Computed values

## LiRhSnTi (F-43m)
PET-OMAD-S+D3(BJ) (machine-learned potential) results
shear modulus (Hill average): 62.24 GPa
Young's modulus (Hill average): 163.4 GPa
elastic constant C11: 194.2 GPa
elastic constant C12: 121.2 GPa
elastic constant C44: 88.97 GPa
Poisson's ratio (Hill average): 0.313

## Bi4Cl4OSSe2 (Cm), +3% uniaxial strain along [001]
rVV10 results
energy relative to the unstrained cell: 0.716 meV/atom
uniaxial stress, positive in tension: 0.340 GPa

## LaNb4Ru6Y (I4/mmm)
PBEsol results
energy of formation: -0.22 eV per atom

## AgTlO2 (C2/m)
r2SCAN+D4 results
density of states within about 0.4 eV of the Fermi level: 0.237 states/eV per atom

## Ta5W (P-3m1)
r²SCAN results
calculated band gap: 0.00 eV

## Be3Cd2Zn2Se7 (R3m)
r²SCAN results
energy of formation: -0.77 eV per atom

## Ag2IrNiCu2Al2 (P-4m2)
r²SCAN results
resistivity at 300 K: 9.0 μΩ cm

## black orthorhombic cesium lead iodide, -1.6% uniaxial strain along [100]
HSE06 results
lattice constant a: 10.65 Å
lattice constant b: 4.883 Å
lattice constant c: 18.18 Å
density: 5.066 g/cm³
mean distance to the nearest neighbour: 3.338 Å
shortest distance from Cs to its first shell of neighbours: 3.954 Å
observed: CsPbI3 (Pnma): a = 10.45, b = 4.796, c = 17.76 Å (295 K, diffraction, on the paper's own axes)

## AgCuIn2 (Amm2)
r²SCAN results
density: 8.660 g/cm³
mean distance to the nearest neighbour: 2.736 Å
lattice constant a: 4.341 Å
lattice constant b: 3.410 Å
lattice constant c: 10.39 Å
mean distance from the Cu site to its 9 nearest neighbours: 2.840 Å

## Cs2MoO2S2 (C2/c), -2.4% biaxial strain in the (001) plane
MACE-MPA-0 (machine-learned potential) results
energy relative to the unstrained cell: 2.838 meV/atom
mean in-plane stress, positive in tension: -0.661 GPa

## ScCoC2 (Amm2)
HSE06 results
elastic Debye temperature: 672.4 K

## AlGa6Sb7 (R3m)
PET-MAD-S 1.6 (machine-learned potential) results
remark: without LO-TO splitting
top optical phonon: 320 cm⁻¹

## ZnCdGeSe4 (I-4)
r2SCAN+D3(BJ)-ATM results
calculated band gap: 1.99 eV

## As3B3GaSb (Cm)
HSE06 results
volume: 16.8 Å³ per atom

## ReB2-type ruthenium diboride, -1% uniaxial strain along [0001]
r2SCAN-L results
density of states within about 0.2 eV of the Fermi level: 0.380 states/eV per atom
energy relative to the unstrained cell: 1.999 meV/atom
uniaxial stress, positive in tension: -7.380 GPa

## tantalum tetrafluoride (I4/mmm), -2% biaxial strain in the (001) plane
LDA results
remark: without LO-TO splitting
top optical phonon: 662 cm⁻¹

## Hg4Se5Sn (I4/mmm)
MACE-MPA-0 (machine-learned potential) results
elastic constant C44: 15.65 GPa
Poisson's ratio (Hill average): 0.345
longitudinal speed of sound in a polycrystal: 2.891 km/s
transverse speed of sound in a polycrystal: 1.405 km/s
elastic Debye temperature: 160.3 K

## beryllium oxide (F-43m), -3% biaxial strain in the (001) plane
r²SCAN results
volume: 6.6 Å³ per atom
observed: unstrained BeO (P63mc): volume 6.90 Å³/atom (diffraction)

## MnP-type tungsten phosphide
r²SCAN results
remark: without LO-TO splitting
top optical phonon: 427 cm⁻¹

## CN2Si (Pmn21)
r²SCAN results
density: 3.165 g/cm³
mean distance to the nearest neighbour: 1.537 Å
lattice constant a: 2.633 Å
lattice constant b: 4.428 Å
lattice constant c: 6.129 Å
mean distance from C to its 4 nearest neighbours: 1.622 Å

## BaAg2P2 (I4/mmm)
PET-OMAD-S (machine-learned potential) results
remark: without LO-TO splitting
top optical phonon: 362 cm⁻¹

## CuNiSb (P4/nmm), on the lattice of RhNiSb
r²SCAN results
resistivity at 300 K: 18.4 μΩ cm

## 1T-tantalum disulfide, +2.4% uniaxial strain along [11-20]
LDA results
calculated band gap: 0.00 eV

## AgAuIn2Zr8 (C2/m)
MACE-MPA-0 (machine-learned potential) results
volume: 21.9 Å³ per atom

## CaMg2Bi2 (P-3m1), at 1 GPa
r²SCAN results
change in volume: -2.419 %

## InPd3Se2Sn (R-3m)
LDA results
density of states within about 0.2 eV of the Fermi level: 0.604 states/eV per atom

## Ag2AlCa3 (P4/mmm)
MACE-MPA-0 (machine-learned potential) results
lowest optical phonon at the zone centre (negative if imaginary): 55.74 cm⁻¹

## Cu2In4BiSbTe4 (C222)
HSE06 results
calculated smallest direct gap: 0.321 eV

## AsBGaN (P-6m2)
rev-vdW-DF2 results
calculated smallest direct gap: 0.406 eV

## In5N6Sc (P31m)
GFN1-xTB (tight binding) results
remark: without LO-TO splitting
top optical phonon: 543 cm⁻¹

## MoS2Se2Sn (P-6m2)
rVV10 results
remark: doubtful: it relaxed to a cell whose proportions differ from the given one's by over 8%
density of states within about 0.2 eV of the Fermi level: 0.357 states/eV per atom
shear modulus (Hill average): 10.83 GPa
Young's modulus (Hill average): 30.02 GPa
elastic constant C11: 100.5 GPa
elastic constant C12: 48.56 GPa
elastic constant C13: 20.10 GPa

## Ag2GeMgS4 (I-4)
r²SCAN results
energy of formation: -0.67 eV per atom